First-principles data

A 2D slab of monoclinic Bi1 S3 Sb1 (C2/m) (layer count 2) was studied in HSE06@PBE, where its theoretical min. direct gap equals 1.441 eV.
Within r2SCAN+rVV10, the (010) monoclinic Hg3 Se2 Te2 Zn1 surface (Cm) (10.9 Å slab) is found to have a theoretical min. direct gap of 0.851 eV.
the (010) orthorhombic Cd1 Mg2 O3 surface (Immm) (9.0 Å slab) was studied in DFT (PBEsol), where its theoretical min. direct gap equals 1.732 eV.
the (001) monoclinic iron arsenic sulfide surface (P2₁/c) (5.3 Å slab) was studied in DFT (PBEsol) (remark: doubtful: the gap is so narrow that the bands may be crossed or inverted), where its theoretical min. direct gap equals 0.032 eV. In experiments on bulk FeAsS (P21/c), the band gap is 0.78 eV.
Within DFT (PBE), the (010) orthorhombic alumina surface (Pnnm) (9.7 Å slab) is found to have a theoretical min. direct gap of 3.185 eV. Experiment gives bulk Al2O3 (α, R-3c) a band gap of 8.8 eV (300 K).
Within DFT (PBE), a (110) surface slab of gallium antimonide (approx. thickness 13 Å, As instead of the outermost Sb) is found to have a theoretical min. direct gap of 0.417 eV.
Within hybrid DFT (HSE06), the (100) rutile germanium dioxide surface (P4₂/mnm) (8.9 Å slab) is found to have a theoretical min. direct gap of 3.985 eV. In the lab, bulk GeO2 (rutile, P42/mnm) shows a band gap of 4.68 eV.
the (100) tetragonal lithium calcium germanate surface (I4̄2m) (7.7 Å slab) was studied in DFT (PBE), where its theoretical min. direct gap equals 3.440 eV.
The (010) surface of InGa3AsPSb2 (Cm) (6.3 Å film) was studied in DFT (r2SCAN), where its theoretical min. direct gap equals 0.662 eV.
the (010) titanium dioxide-II surface (8.1 Å slab) was studied in DFT-LDA, where its theoretical min. direct gap equals 2.620 eV. As measured, bulk TiO2 (anatase, I41/amd) has a smallest direct gap of 3.5 eV.
Within DFT (PBE), the (112̄0) rhombohedral scandium aluminate surface (R3c) (7.7 Å slab) is found to have a theoretical min. direct gap of 3.678 eV.
The (110) surface of Li2ClF (P4/mmm) (16.5 Å film) was studied in DFT (PBEsol), where its theoretical min. direct gap equals 6.260 eV.
Within PBE+D3, Janus SnSSe (P3m1) is found to have a theoretical min. direct gap of 1.245 eV.
Within DFT (PBE), Ga5PAs4 (R3m) is found to have a theoretical min. direct gap of 0.367 eV. Experiment gives Ga5PAs4 (alloy, F-43m) a band gap of 1.62 eV (300 K).
Within PBE+D3(BJ), the (100) CsGaS₂-mC16 surface (10.7 Å slab) is found to have a theoretical min. direct gap of 2.516 eV.
Within DFT (r2SCAN), the (11-20) surface of Ga3P2As (P3m1) (7.8 Å film) is found to have a theoretical min. direct gap of 1.815 eV.
the (112̄0) trigonal Cd2 Mg1 Se1 Te2 surface (P3m1) (9.1 Å slab) was studied in WC, where its theoretical min. direct gap equals 1.786 eV.
the (100) β-NaFeO2-type lithium thiogallate surface (16.4 Å slab) was studied in BLYP, where its theoretical min. direct gap equals 2.441 eV. Experimentally, bulk LiGaS2 (Pna21) has a band gap of 4.15 eV.
Within DFT-LDA, the (101̄0) wurtzite cadmium telluride surface (P6₃mc) (8.1 Å slab) is found to have a theoretical min. direct gap of 1.359 eV. Measurements on CdTe (P63mc) find a band gap of 1.47 eV (film, UV-Vis absorption).
tetragonal magnesium chromate (I4₁/amd) was studied in DFT (PBEsol), where its theoretical min. direct gap equals 1.974 eV.
Within r2SCAN+D3(BJ), a 2D slab of trigonal Ge1 S1 Se1 (P3m1) (layer count 3) (remark: doubtful: the gap is so narrow that the bands may be crossed or inverted) is found to have a theoretical min. direct gap of 0.652 eV.
Within LAK, the (112̄0) trigonal magnesium phosphide surface (P3̄m1) (12.4 Å slab) is found to have a theoretical min. direct gap of 1.647 eV. In the lab, bulk Mg3P2 (Ia-3) shows a band gap of 1.6 eV (approximate value).
monoclinic ordered MoS₀.₅Se₁.₅ (P2/m) was studied in HSE06@PBE, where its theoretical min. direct gap equals 1.669 eV.
Within hybrid DFT (HSE06), the (100) orthorhombic bismuth selenide surface (Pnma) (5.8 Å slab) is found to have a theoretical min. direct gap of 1.777 eV. Experiment gives bulk Bi2Se3 (tetradymite, R-3m) a band gap of 0.27 eV (298 K).
A 2D slab of hexagonal hafnium diselenide (P6₃/mmc) (layer count 2) was studied in DFT (r2SCAN), where its theoretical min. direct gap equals 1.371 eV. In the lab, bulk HfSe2 (1T, P-3m1) shows a smallest direct gap of 2.02 eV (reflectivity).
A (100) surface slab of F1 P1 Sr1 Zn1 (approx. thickness 8 Å, Cd instead of the outermost Zn) was studied in HSE06@PBE, where its theoretical min. direct gap equals 1.091 eV.
the (100) orthorhombic As1 B1 In1 P1 surface (Pmn2₁) (3.7 Å slab) was studied in HSE06@PBE, where its theoretical min. direct gap equals 2.234 eV.
The (110) surface of CsCl-type CsI (Pm-3m) (6.6 Å film) was studied in PBE+rVV10L, where its theoretical min. direct gap equals 3.335 eV. Experiment gives bulk CsI (CsCl type, Pm-3m) a band gap of 6.1 eV.
Within PBE0@PBE, a 2D slab of monoclinic Al1 Br4 Tl1 (C2/m) (1-layer slab) is found to have a theoretical min. direct gap of 4.823 eV.
the (010) wolframite-type indium tantalate surface (5.8 Å slab) was studied in HSE06@PBE, where its theoretical min. direct gap equals 4.714 eV.
Within hybrid DFT (HSE06), hexagonal ordered Mg₀.₅Zn₀.₅Se (P6₃mc) is found to have a theoretical min. direct gap of 2.788 eV.
the (001) monoclinic cadmium metastannate surface (C2/m) (14.4 Å slab) was studied in DFT (PBEsol), where its theoretical min. direct gap equals 0.836 eV. In the lab, bulk CdSnO3 (Pnma) shows a band gap of 3.0 eV (powder).